Calculated properties

Zn₁₃Sr [Fm-3c], neutral Zn interstitial (Znᵢ), 28-atom simulation cell, Sr-rich chemical potentials by DFT (PBEsol) => E_f 2.89 eV
zinc blende SiGe by hybrid DFT (HSE06) => computed band gap 1.16 eV [observed: Si0.5Ge0.5 (alloy, amorphous): optical gap = 1.43 eV (film, hydrogenated a-Si,Ge:H, about 50 at.% Ge, magnetron sputtered, Tauc plot)]
BeNaRbF₄ [P6₃] by PET-MAD-S 1.6 (machine-learned potential) => ΔH_f -3.27 eV/atom
Li4Mg2Ag8ZnCd [P2/m] by SevenNet-0 (machine-learned potential) => polycrystalline shear modulus in the Voigt-Reuss-Hill approximation 8.43 GPa, VRH-averaged elastic modulus E 24.10 GPa, highest zone-center phonon frequency of the computed cell 279.5 cm⁻¹, enthalpy of mixing ΔH_mix from the R-3m end members Li₂MgAg₄Cd and Li₂MgAg₄Zn -1.114 meV atom⁻¹
EuS (europium sulfide) [Fm-3m], (001) face, 11.4 Å thick film by DFT (PBEsol) => average nearest-neighbor distance 2.821 Å, slab thickness between the outermost nuclei 8.664 Å, shortest interatomic distance 2.784 Å
(100)-oriented GeSnO₄ surface [Cmmm], 13.1 Å thick film by DFT (PBE) => IP 7.94 eV
NbWB4 [P-6m2] by DFT (PBEsol) => electronic DOS in a window of about ±0.4 eV centered on the Fermi energy 0.247 states/eV per atom
Ga₃InP₄ [R3m], Si atom occupying a Ga lattice site (Si_Ga) (site 3 of 3), +3% biaxial strain in the (0001) plane (cubic {111}), 1 in 12 substituted by DFT (PBEsol) => substitutional energy 1.07 eV
CrTa₃Se₈, Cl atom occupying a Se lattice site (Cl_Se) (site 3 of 4) in a sheet, sublattice concentration 1/24 by PET-OMat-S (machine-learned potential) => substitutional energy -0.99 eV
Zn₃CdO₄ [Pm], Ag atom occupying a Zn lattice site (Ag_Zn) (site 2 of 3), (001) biaxial strain ε_∥ = -1.5% (ordered-cell indexing), 1 of 12 sublattice sites by DFT (PBE) => unit-cell parameter a 5.370 Å, unit cell dimension b 3.305 Å, cell length c 5.979 Å, average nearest-neighbor distance at the 4-coordinate dopant site 2.205 Å, ΔV_atom/V_atom 0.427 %
tetragonal lead titanate [P4mm] by DFT (PBE) => unit-cell parameter a 3.842 Å, cell length c 4.759 Å, density 7.163 g cm⁻³, average nearest-neighbor distance 1.993 Å, average distance from Ti to the nearest atom 1.747 Å [observed: a = 3.904, c = 4.152 Å (tetragonal perovskite, 300 K), density = 7.9 g/cm³ (single crystal)]
Mg₂Na₂SbAs [Pmma] by DFT (PBEsol) => V/N 24.9 Å3/atom